With revTPSS, we obtain for ordered In0.25Al0.75Sb0.5P0.5 (P3m1) (uniaxial strain ∥ [1-100]: +0.5%) a total energy per atom referenced to zero strain of 0.143 meV atom⁻¹ and a uniaxial stress σ (positive in tension) of 0.428 GPa.
With r²SCAN+rVV10, we obtain for PbHgS2 (Pmc21) (on the lattice of CdHgS2) a calculated Eg^dir of 1.036 eV.
Calculations on Mo3Si2 (P4/mbm) with r2SCAN meta-GGA yield a mean atomic volume of 14.2 Å^3/atom.
Calculations on MnTl12 (Im-3) with r2SCAN meta-GGA yield a net magnetic moment μ of 0.33 Bohr magnetons per atom.
With DFT (PBEsol), we obtain for ordered AgBS0.5Se1.5 (C2) a GH of 24.01 GPa, a Hill Young's modulus EH of 65.84 GPa, a Poisson's ratio from the Hill-averaged bulk and shear moduli of 0.371, an aggregate compressional wave velocity VP of 4.447 km s⁻¹, a speed of sound (shear waves, polycrystal) of 2.013 km s⁻¹ and a Debye temperature from elastic constants of 259.1 K.
Calculations on Zr2NbRuN4 (Pmm2) with r²SCAN+rVV10 yield a density of electronic states g(E) within roughly 0.2 eV on either side of the Fermi level of 0.576 states/eV per atom.
With DFT (PBEsol), we obtain for GeIrSr2 (Amm2) a mean atomic volume of 27.2 Å^3/atom.
Calculations on Hg3Se4Te2Zn3 (Cm) (P = 1.5 GPa) with PET-OMat-S+D3(BJ) (machine-learned potential) yield a mean atomic volume of 27.0 Å^3/atom.
Calculations on ordered Cs0.5Rb0.5ZnAs (P-3m1) with DFT (PBEsol) (remark: without LO-TO splitting) yield a maximum zone-center phonon frequency (no LO-TO splitting) of 235 cm-1.
Calculations on AgBa2Cd3 (R-3m) with r2SCAN meta-GGA yield a mean atomic volume of 29.4 Å^3/atom.
Calculations on Ba2HfO6Pd (Fm-3m) with DFT (PBEsol) (remark: doubtful) yield a static εr of 22.6.
Calculations on V2Ni2GeSi (P4mm) with r²SCAN+rVV10 yield a density of electronic states g(E) within roughly 0.2 eV on either side of the Fermi level of 0.895 states/eV per atom.
Calculations on MgCd2Zn2S5 (Imm2) (+1% biaxial strain in the (001) plane, other dimensions held) with r2SCAN meta-GGA yield a total energy per atom referenced to zero strain of 1.944 meV atom⁻¹ and an average in-plane stress (σxx + σyy)/2 (tensile > 0) of 1.355 GPa.
With RS-DDH, we obtain for ordered ScIn0.5Ga0.5O3 (P-3m1) (uniaxial strain ∥ [0001]: -3%) a calculated E_gap of 4.11 eV.
Calculations on Mg2CdHgTe4 (I-4) with HSE06 hybrid DFT yield a B0 of 38 GPa.
Calculations on MoNiCu (P-6m2) with SevenNet-0 (machine-learned potential) yield a GH of 60.61 GPa, a Hill Young's modulus EH of 165.8 GPa, a c11 of 269.2 GPa, a c12 of 155.9 GPa, a c13 of 157.2 GPa and a c33 of 446.6 GPa.
Calculations on CaF6Te (Fm-3m) with r2SCAN meta-GGA yield a mean atomic volume of 20.3 Å^3/atom.
Calculations on Ca2NSnZn (P4/mmm) with r2SCAN meta-GGA yield an out-of-plane (c-axis) ρλ product of 13.72 10⁻¹⁶ Ω m².
Calculations on ordered Ba0.5Ca0.5Zn0.5Mg0.5 (F-43m) with r2SCAN meta-GGA yield a mean free path of electrons at room temperature of 3.066 nm.
Calculations on La6OSSc2 (Fm-3m) with HSE06 hybrid DFT yield a mean atomic volume of 30.6 Å^3/atom.
With DFT-LDA, we obtain for B2BiP (R3m) a density of electronic states g(E) within roughly 0.2 eV on either side of the Fermi level of 0.046 states/eV per atom.
With r2SCAN meta-GGA, we obtain for Hf2N6VZr3 (P-62m) a heat of formation of -1.73 eV/atom.
Calculations on Mg2GeO4 (P-3m1) with DFT-LDA yield a me* of 0.37 m0.
With r2SCAN meta-GGA, we obtain for AlO4Sb (P21/c) a mass per unit volume of 5.733 g cm⁻³, an avg. NN distance rNN of 1.910 angstrom, a lattice parameter along the a axis of 5.392 angstrom, a b of 4.565 angstrom, a unit-cell parameter c of 5.475 angstrom and a cell angle beta (conventional cell) of 113.9 deg.
As measured, unstrained InGaS3 (P61) has a band gap of 2.73 eV (imaging spectroscopic ellipsometry). With HSE06+D3(BJ), we obtain for InGaS3 (Cmc21) (-3% uniaxial strain along [100]) a calculated E_gap of 2.98 eV.
With HISS, we obtain for GdInTm (P63/mmc) a net magnetic moment μ of 2.68 Bohr magnetons per atom.
With r2SCAN meta-GGA, we obtain for ordered Si0.5Ge0.125Sn0.375 (Cmm2) (remark: without LO-TO splitting) a maximum zone-center phonon frequency (no LO-TO splitting) of 426 cm-1.
Calculations on ordered GaP0.5Sb0.5 (Cm) with r2SCAN meta-GGA (remark: without LO-TO splitting) yield a maximum zone-center phonon frequency (no LO-TO splitting) of 356 cm-1.
Calculations on CaMg2Sb2 (P-3m1) (+3% biaxial (0001) strain at constant perpendicular cell length) with HSE06@PBE yield a calculated E_gap of 1.16 eV.
With r²SCAN+D3(BJ), we obtain for Sb3Sr (C2/m) a heat of formation of -0.54 eV/atom.
Calculations on Nb4C3N (P4/mmm) with r2SCAN meta-GGA yield a mean atomic volume of 11.1 Å^3/atom.
With HSE06 hybrid DFT, we obtain for MnSc2S2Se2 (P1) a mean atomic volume of 27.8 Å^3/atom.